Simulation summary

Crystal	Space group	Method	Remark	Result	experimental value
Zr3BN5	P-62m	DFT (r2SCAN)	-	volumetric mass density 5.61 g/cm³; energy above the convex hull of competing phases 286 meV/atom; atomisation energy per atom 6.67 eV per atom; density of states at the Fermi level 0.21 per eV per atom	-
Ta2Co9Si	P-3m1	DFT (r2SCAN)	the magnetic order is undecided	largest local moment 1.51 μB; magnetization 0.61 T; spin polarization ratio at the Fermi energy (absolute value) 66 %; energetic preference for ferromagnetism over the lowest-lying alternative ordering 3 meV per magnetic atom	-
BeB2C2 (100) surface	Pnnm	DFT (r2SCAN)	-	surface energy per unit area 0.14 J/m²	-
Ba2MoSnAs4	P42/mcm	DFT (r2SCAN)	-	volumetric mass density 5.66 g/cm³; energy above the convex hull of competing phases 219 meV/atom; atomisation energy per atom 3.67 eV per atom; density of states at the Fermi level 0.33 per eV per atom	-
RuPtP4	P21	r2SCAN+rVV10	-	E_form -0.67 eV per atom	-
Mg5CBi2	C2/m	r2SCAN+rVV10	-	mean atomic volume 21.2 Å³/atom	-
CaCd3Zn4Al4As4S8	R3m	DFT (r2SCAN)	-	E_form -0.87 eV per atom	-
Pd4Ge3Te5	R3	r2SCAN+rVV10	-	volumetric mass density 8.16 g/cm³; atomisation energy per atom 3.84 eV per atom; density of states at the Fermi level 0.439 per eV per atom	-
K3FeO2	P41212	hybrid DFT (HSE06)	-	calculated band gap Eg 2.63 eV	-
Sr2YAlO5	P21/c	r2SCAN+rVV10	-	calculated band gap Eg 4.37 eV	-
Mn3Pd (10-10) surface	P63/mmc	DFT (r2SCAN)	-	surface energy per unit area 1.51 J/m²	-
La2Mo2O7	I41/a	r2SCAN+U	-	mean atomic volume 13.6 Å³/atom	La2Mo2O7 (Pnnm): volume = 13.05 Å³/atom (diffraction)